We ran r²SCAN on B₄RuU in Cmmm (+2% uniaxial strain parallel to [001]) and found that its V/N is 10.1 A^3/atom. When MoO₂Si in P3m1 is calculated with LDA, the V/N is 11.0 A^3/atom. When LuVNO in P4/mmm is calculated with PBEsol, the V/N is 11.3 A^3/atom. We ran LDA on Na₃Te₄V in I4̄3m and found that its V/N is 27.8 A^3/atom. When LuYIn6 in P4/mmm is calculated with PET-OMAD-S (machine-learned potential), the V/N is 23.5 A^3/atom. We ran PBEsol on Hf4GaC2Te in P-6m2 and found that its V/N is 16.6 A^3/atom. We ran PBEsol on TaIr2Co in Amm2 and found that its V/N is 13.8 A^3/atom. When Cu4Ag3Sn3 in P3m1 (-4.5% biaxial strain in the (0001) plane) is calculated with PBEsol, the V/N is 17.7 A^3/atom. Experiment gives MoTe2 (P63/mmc) at ambient pressure a volume of 24.96 Å³/atom (diffraction). We ran r2SCAN+rVV10 on MoTe2 in P-6m2 (at 2 GPa) and found that its V/N is 25.3 A^3/atom. When Co₃FePd₃ in R3m is calculated with PBEsol, the V/N is 12.6 A^3/atom. When AlPt₁₂Si₃ in P4/mmm is calculated with HSE12, the V/N is 14.5 A^3/atom. When La2CuAu3Sn4 in P-4m2 (+1.6% biaxial strain in the (110) plane) is calculated with r²SCAN, the V/N is 24.2 A^3/atom.